[DFT-PBEsol] BaMgCu2 (P63/mmc, No. 194): volume = 24 Å³/atom
[MACE-MPA-0 (machine-learned potential)] Hf2AgPdCu2 (I4/mmm, No. 139): volume = 17 Å³/atom
[DFT-PBEsol] Ca4PdIn (C2/c, No. 15): volume = 29 Å³/atom
[DFT (r2SCAN)] TaMnFeSn (F-43m): volume = 14 Å³/atom
[DFT-PBEsol] Ag7Cu (Cmmm, No. 65): volume = 16 Å³/atom
[r²SCAN+D3(BJ)] InGeTe (C2/m, No. 12): volume = 31 Å³/atom
[DFT (LDA)] Li4BaSrO4 (C2/m, No. 12): volume = 12 Å³/atom
[DFT (r2SCAN)] Zn2NH (Fddd): volume = 10 Å³/atom
[DFT-PBEsol] PbZr3O7 (P21/m, No. 11): volume = 15 Å³/atom
[MACE-MPA-0 (machine-learned potential)] indium orthotantalate (C2/m, No. 12): volume = 15 Å³/atom [experiment: InTaO4 (P2/c): volume 11.98 Å³/atom (diffraction)]
[OFR2] cubic antiperovskite Sr3SnO: volume = 27 Å³/atom
[SevenNet-l3i5 (machine-learned potential)] Sr3CoC3P3 (P63/m): volume = 24 Å³/atom
[LAK] cubic caesium cadmium chloride: volume = 30 Å³/atom [experiment: volume 28.12 Å³/atom (diffraction)]
[rev-vdW-DF2] HfZr2NbS8 (C2/m): volume = 21 Å³/atom
[DFT-PBEsol] Ti7NbMo2Ni2 (I4mm, No. 107): volume = 15 Å³/atom
[PET-OMat-S (machine-learned potential)] Nb5CrMn4 (P4/mmm): volume = 15 Å³/atom